DFT results

1. InGaN2 (space group P3m1), +1.5% biaxial strain in the (11-20) plane: AM05 (remark: doubtful: the gap is so narrow that the bands may be crossed or inverted) calculated bandgap energy 0.14 eV; vs measured: In0.5Ga0.5N (alloy, wurtzite, P63mc): band gap 1.75 eV (film, 295 K, optical absorption)
2. PbCdS2 (space group R3m): DFT-PBE cell parameter a 4.244 Å, c lattice constant 23.54 Å, mass per unit volume 5.206 g/cm^3, average nearest-neighbor distance ⟨dNN⟩ 2.638 Å
3. Mg2Cd2SSeTe2 (space group Pmm2), +1% biaxial strain in the (001) plane: HSE06@PBE calculated bandgap energy 1.89 eV
4. half-Heusler ScNiBi: DFT-r2SCAN Poisson's ratio (Hill) 0.246, polycrystalline longitudinal elastic wave velocity vl 4.550 km/s, vt (polycrystal) 2.640 km/s, Debye temperature from elastic constants 321.0 K
5. Y2HfNb (space group Pmm2): DFT-PBEsol formation energy per atom 0.26 eV per atom
6. LuAlO3 (space group R3m), -1% biaxial strain in the (0001) plane: DFT-PBE calculated smallest direct gap 3.697 eV
7. Ni3Au (space group Imm2): DFT-PBEsol net spin moment 0.39 μ_B/atom; vs measured: Ni0.75Au0.25 (alloy, Fm-3m): saturation moment per atom 0.32 μB (quenched solid solution, from saturation magnetisation extrapolated to 0 K)
8. hexagonal Nb5Si3, at 6 GPa: optB88-vdW DOS within ~0.4 eV of EF 0.690 states/eV per atom
9. SnGe2SiO8 (space group C2/m), -3% biaxial strain in the (001) plane: DFT (LDA) longest Sn–neighbour distance in the first coordination sphere 2.018 Å, strain component in the direction normal to (001) 3.246 %
10. Mo3CrN4 (space group P-6m2), +1.6% biaxial strain in the (0001) plane: DFT-PBE calculated bandgap energy 0.00 eV
11. La3RuAl2O9 (space group Cmmm): MACE-MPA-0 (machine-learned potential) volume 11.6 Å³ per atom
12. Cu4O2SeS (space group P2), -2.25% biaxial strain in the (001) plane, other dimensions held: PBE+D3(BJ)+U DOS within ~0.2 eV of EF 0.388 states/eV per atom
13. CaPb3I8, free-standing 2D crystal, +3% biaxial strain in its plane: DFT-PBEsol calculated bandgap energy 2.57 eV
14. Mg2CdZnS4 (space group I-42m), -1.2% biaxial strain in the (001) plane: mBJ calculated smallest direct gap 3.762 eV
15. SbAlPAs (space group Pmn21): PET-OMat-S (machine-learned potential) volume 26.0 Å³ per atom
16. TiPdGe (space group P-62m): PET-OMat-S (machine-learned potential) volume 15.9 Å³ per atom; vs measured: volume 15.52 Å³/atom (293 K, diffraction)
17. PbSiGe2 (space group P3m1), +3% biaxial strain in the (0001) plane: DFT-PBEsol volume 27.0 Å³ per atom
18. C (space group P43212): SCC-DFTB (tight binding) volume 5.6 Å³ per atom; vs measured: C (Fd-3m): volume 5.67 Å³/atom (diffraction)
19. C14 Laves phase NbFe2, -3% biaxial strain in the (0001) plane: MEAM (force field) volume 13.3 Å³ per atom
20. wurtzite GaN (space group P63mc), -1% uniaxial strain along [0001]: DFT-PBEsol static k value 10.3; vs measured: unstrained GaN (2H, P63mc): static permittivity 8.9
21. alpha-Zr: optB88-vdW DOS within ~0.2 eV of EF 1.167 states/eV per atom
22. CrNbO4 (space group Cmmm): PET-OMat-S (machine-learned potential) bulk elastic modulus 196 GPa; vs measured: CrNbO4 (alloy, P42/mnm): bulk modulus 180 GPa
23. CeYCo6B4 (space group P6/mmm), -1.5% biaxial strain in the (0001) plane: DFT-r2SCAN DOS within ~0.4 eV of EF 0.505 states/eV per atom, mean in-plane stress σ∥ (positive = tensile) -5.628 GPa
24. Mg4As2S (space group P-6m2): DFT-r2SCAN calculated smallest direct gap 1.152 eV
25. TaVNb2O10 (space group P1), -4.5% biaxial strain in the (010) plane, other dimensions held: DFT-PBE average nearest-neighbor distance ⟨dNN⟩ 1.801 Å, shortest Nb–X distance (X in the first shell) 1.773 Å, longest Nb–neighbour distance in the first coordination sphere 2.194 Å
26. PbCdSSe (space group R3m): DFT-PBE (remark: doubtful) static k value 16.8
27. SiGe (space group Pmma), at 1.5 GPa: GW (G0W0@PBEsol) calculated smallest direct gap 1.022 eV
28. SnPb3Se2Te2 (space group Pm): r2SCANh calculated smallest direct gap 1.003 eV
29. InVSi2O6 (space group C2/c): PBE+U maximum site-projected spin moment 1.930 μ_B
30. WVTe4, free-standing 2D crystal: DFT-r2SCAN (remark: doubtful) workfunction 4.90 eV
31. D03 Fe3Ga, spins ferromagnetic: DFT-PBEsol formation energy per atom -0.11 eV per atom
32. KLi2PS4 (space group I-42m): DFT (LDA) Debye temperature from elastic constants 349.2 K